{"compound": "C5H8ON2F4", "space_group": "C2/c", "method": "HSE06+D3", "cell volume per atom [Å³ per atom]": 9, "observed": "volume = 9.04 Å³/atom (93 K, diffraction)"}
{"compound": "CoNiCu2", "space_group": "P-6m2", "method": "r2SCAN meta-GGA", "cell volume per atom [Å³ per atom]": 11}
{"compound": "PbPtSe", "space_group": "#29", "method": "r²SCAN+rVV10", "cell volume per atom [Å³ per atom]": 22}
{"compound": "Fe7O12", "space_group": "R3", "method": "r2SCAN meta-GGA", "cell volume per atom [Å³ per atom]": 10}
{"compound": "NaCd9In4", "space_group": "I4/mcm", "method": "r2SCAN meta-GGA", "cell volume per atom [Å³ per atom]": 25}
{"compound": "ZnNiO2", "space_group": "R-3m", "method": "r²SCAN+U", "cell volume per atom [Å³ per atom]": 9}
{"compound": "CsHf3Bi4Sb", "space_group": "Pmmm", "method": "r2SCAN meta-GGA", "cell volume per atom [Å³ per atom]": 34}
{"compound": "Sc₃Ti₄Ge₂N₁₀", "space_group": "#166", "method": "r2SCAN meta-GGA", "cell volume per atom [Å³ per atom]": 11}
{"compound": "Mg₂SnGeN₄", "space_group": "#7", "method": "r2SCAN meta-GGA", "cell volume per atom [Å³ per atom]": 13}
{"compound": "divanadium pentasulfide", "space_group": "#1", "method": "r2SCAN meta-GGA", "cell volume per atom [Å³ per atom]": 21}
{"compound": "Sr₂YbMgSi₂O₈", "space_group": "#14", "method": "r2SCAN meta-GGA", "cell volume per atom [Å³ per atom]": 12}
{"compound": "DyScZn2Ga2", "space_group": "P3m1", "method": "DFT (PBEsol)", "cell volume per atom [Å³ per atom]": 18}